DFT results

tetragonal Ba2 O6 Ru1 Ta1 (P4/mmm) by PW91 -> calculated E_gap 0.00 eV
trigonal Al3 As2 Sb1 (P3m1), biaxial ε_∥ = -3%, (0001) plane by B3PW91 -> calculated E_gap 1.54 eV
tetragonal O6 Sc2 Si1 Zn1 (I4/m), P = 8 GPa by GLLB-SC (remark: doubtful) -> directionally averaged hole effective mass (harmonic mean) 1.470 mₑ
trigonal ordered HgHf0.5Zr0.5Si (P-3m1) by LAK -> DOS near E_F (about ±0.2 eV) 0.645 states/eV per atom
hexagonal N1 Nb1 (P6_3mc) by DFT-PBE (remark: doubtful: it includes the strain energy of another functional's geometry) -> E_f -0.76 eV atom⁻¹; vs experiment: N1 Nb1 (phase not stated): formation enthalpy -236.4 kJ/mol (298.15 K)
wurtzite MgTe (P6_3mc) by DFT-r2SCAN -> calculated direct band gap 3.163 eV; vs experiment: band gap 3.49 eV (β, wurtzite, direct)
cubic Ge1 Mn3 (Pm-3m) by DFT-PBEsol -> magnetization M 1.25 Bohr magnetons per atom; vs experiment: Ge1 Mn3 (D0_22, I4/mmm): saturation moment per atom 0.23 μB (298 K, composition Mn3.4Ge)
HfSnSSe3 (P3m1) by DFT-PBE -> directionally averaged hole effective mass (harmonic mean) 0.612 mₑ
ZrTiN2 (P-6m2), +0.75% biaxial strain in the (0001) plane by DFT-PBEsol -> lattice parameter a 3.071 Å, c 5.239 Å, ρ 6.486 g/cm^3, average nearest-neighbor distance 2.185 Å, shortest bond length from Ti to its first coordination sphere 2.166 Å, distance from Ti to its farthest first-shell neighbor 2.166 Å
monoclinic HfO2 by PBE0@PBE -> calculated direct band gap 6.673 eV; vs experiment: smallest direct gap 5.61 eV (monoclinic, powder, 300 K, diffuse reflectance)
hexagonal Mo1 Nb1 Se8 W2 (P-6m2), biaxial ε_∥ = -3%, (0001) plane by DFT-PBE -> calculated E_gap 0.00 eV
orthorhombic Hf1 Nb1 O8 Ta2 (Imm2), +1.6% (100) biaxial strain, out-of-plane dimension fixed by DFT-PBE -> DOS near E_F (about ±0.4 eV) 0.395 states/eV per atom, E_strained − E_unstrained 10.55 meV atom⁻¹, average in-plane normal stress (+ tensile, − compressive) 8.514 GPa